Formula & Symmetry & Case & Method & Remark & Magnetic moment [μB per atom] & expt. \\
\hline
inverse Heusler Mn2NiSi & F-43m & - & r²SCAN & not the ground state & 1.73 & - \\
Pd2NiCd & Pmm2 & on the lattice of Pd2NiZn & GGA-PBE & - & 0.05 & - \\
tetragonal vanadium(II) fluoride & P4₂/mnm, tetragonal & (001) in-plane biaxial strain of +1% & revPBE+U & - & 1.00 & - \\
monoclinic cuprous chromite & C2/m, monoclinic & - & rev-vdW-DF2 & - & 0.00 & - \\
orthorhombic VMnB₄ (vanadium manganese boride) & Pmmm, orthorhombic & - & LDA & - & 0.24 & - \\
orthorhombic NbMoO₅ (niobium molybdenum oxide) & Amm2, orthorhombic & - & GGA-PBE & - & 0.09 & - \\
rhombohedral intermetallic PdNi & R3̄m, rhombohedral & - & r2SCAN+rVV10 & - & 0.59 & - \\
CoZnO2 & Cm & -0.75% biaxial strain in the (001) plane & PBE+U & - & 0.00 & - \\
ilmenite nickel titanate & R3̄, rhombohedral & - & AM05 & - & 0.40 & saturation moment per atom 0.446 μB (in a saturating field, 1.5 K, pulsed-field magnetisation) \\
cubic intermetallic CoCu & Fd3̄m, cubic & - & GGA-PBE & - & 0.80 & - \\
tetragonal neodymium cuprate & I4/mmm, tetragonal & - & GGA-PBE & - & 0.85 & - \\
tetragonal intermetallic MnCoPd₃Ni₃ & P4mm, tetragonal & +1% [001] uniaxial strain & GGA-PBE & - & 1.04 & - \\
trigonal Na₂NiO₂ (sodium nickel oxide) & P3̄m1, trigonal & - & GGA-PBEsol & - & 0.25 & - \\
rhombohedral Mn₃CoSi₄ (manganese cobalt silicide) & R3, rhombohedral & -2% [0001] uniaxial strain & GGA-PBE & - & 0.22 & - \\
sidorenkite (Na₃MnCPO₇) & - & - & PBE0 & - & 0.38 & - \\
tetragonal Ti₃VO₈ (titanium vanadium oxide) & P4̄m2, tetragonal & under 7.5 GPa pressure & GGA-PBEsol & - & 0.08 & - \\
HfVN2 & P4/mmm & on the lattice of HfNbN2 & PW91 & - & 0.47 & - \\
orthorhombic HfNbTi₂O₈ (hafnium niobium titanium oxide) & Cmm2, orthorhombic & - & MS2 & - & 0.08 & - \\
rhombohedral Bi₂RuFeO₆ (bismuth ruthenium iron oxide) & R3, rhombohedral & (0001) in-plane biaxial strain of -1.2% & GGA-PBE & not the ground state; doubtful & 0.40 & - \\
double perovskite LiLa₂RuO₆ & - & (010) biaxial strain, ε∥ = -2.25%, ε⊥ = 0 & PBE+rVV10L & - & 0.30 & - \\
orthorhombic MnRhSi (manganese rhodium silicide) & Pnma, orthorhombic & - & GGA-PBEsol & - & 1.11 & - \\
monoclinic Pb₂VReO₆ (lead vanadium rhenium oxide) & C2/m, monoclinic & - & r²SCAN & - & 0.30 & - \\
LiMn2S4 & Fd-3m & -2.25% uniaxial strain along [110] & AM05 & - & 0.71 & - \\
Co5SbO12 & C2/m & +0.75% shear strain between [010] and [001] & PBE+D3(BJ) & - & 0.22 & - \\
orthorhombic intermetallic CoNi₂Ru & Cmmm, orthorhombic & - & GGA-PBEsol & - & 0.80 & - \\
tetragonal iron diantimonide & I4/mcm, tetragonal & - & r²SCAN & not the ground state & 0.80 & - \\
Na3Ni2F7 & I4/mmm & - & r²SCAN & - & 0.00 & - \\
cubic intermetallic TmAg₂In & Fm3̄m, cubic & - & GGA-PBE & - & 0.35 & - \\
WCrP2Br2 & P-6m2 & on the lattice of WMoP2Br2 & rev-vdW-DF2 & - & 0.35 & - \\
rhombohedral GdGa₃B₃ (gadolinium gallium boride) & R3m, rhombohedral & - & PW91 & - & 1.06 & - \\
MoMn & Cmmm & +1% uniaxial strain along [100] & GGA-PBEsol & - & 0.67 & - \\
orthorhombic MoSnS₄ (molybdenum tin sulfide) & Cmmm, orthorhombic & cell parameters taken from VSnS₄ & GGA-PBEsol & - & 0.13 & - \\